DFT results

HISS predicts that Cu₃SeF₂ [Immm] (in the unit cell of Ag₃SeF₂) (remark: doubtful: it relaxed to a cell whose proportions differ from the given one's by over 8%) has a density of states within about 0.2 eV of the Fermi level of 0.159 states/eV per atom. PET-OMAD-S (machine-learned potential) gives AgIn₂Au [I4mm] a shear modulus (Hill average) of 12.44 GPa, a Young's modulus (Hill average) of 35.19 GPa, a Poisson's ratio (Hill average) of 0.414, a longitudinal speed of sound in a polycrystal of 2.839 km/s, a transverse speed of sound in a polycrystal of 1.088 km/s and an elastic Debye temperature of 132.9 K. In the lab, Na2O (Fm-3m) shows a volume of 14.25 Å³/atom (diffraction). r²SCAN gives antifluorite sodium monoxide a volume of 14 Å³ per atom. HISS gives W3Cr [Cmmm] a theoretical band gap of 0.0 eV. GGA-PBEsol predicts that Ga₃AlN₃As [Cm] has an energy of formation of -0.5 eV per atom. GGA-PBEsol predicts that ZrAuIn [F4̄3m] (-2.25% biaxial (111) strain at constant perpendicular cell length) has an energy relative to the unstrained cell of 21.53 meV/atom and a mean in-plane stress, positive in tension of -7.204 GPa. GGA-PBEsol gives K₂Ba₂BiSb [P4̄m2] (-2.25% biaxial (100) strain at constant perpendicular cell length) a lowest optical phonon at the zone centre (negative if imaginary) of 28.62 cm⁻¹. In the lab, CaAl2O4 (orthorhombic) shows a formation enthalpy of -2326 kJ/mol. MS2 gives CaAl₂O₄ (calcium monoaluminate) [P6₃22] an energy of formation of -3.1 eV per atom. PBEsol+D3 predicts that GaAl3P2Bi2 [R3m] has an energy of formation of -0.1 eV per atom. r²SCAN+rVV10 predicts that SrZn₃Al [I4mm] has an energy of formation of -0.2 eV per atom. Measurements on unstrained Pd4Se (P-421c) find a band gap of 0 eV (a metal, no gap). SCAN+rVV10 gives Pd₄Se [P4̄2₁c] ((001)-plane biaxial strain: -1%) a theoretical band gap of 0.0 eV. GGA-PBEsol gives In₃GaAs₂Sb₂ [Pmm2] an elastic Debye temperature of 225.2 K. r²SCAN gives SrAcGaO₄ [I4mm] a theoretical smallest direct gap of 4.107 eV. As measured, ZnSe (F-43m) has a volume of 22.55 Å³/atom (diffraction). optB88-vdW predicts that B1 zinc monoselenide has a volume of 20 Å³ per atom. HSE predicts that TiZrGe [Ima2] has a density of states within about 0.2 eV of the Fermi level of 0.389 states/eV per atom. PBEsol+SOC predicts that TaMo₄CN₄ [P3m1] has a density of states within about 0.2 eV of the Fermi level of 0.398 states/eV per atom.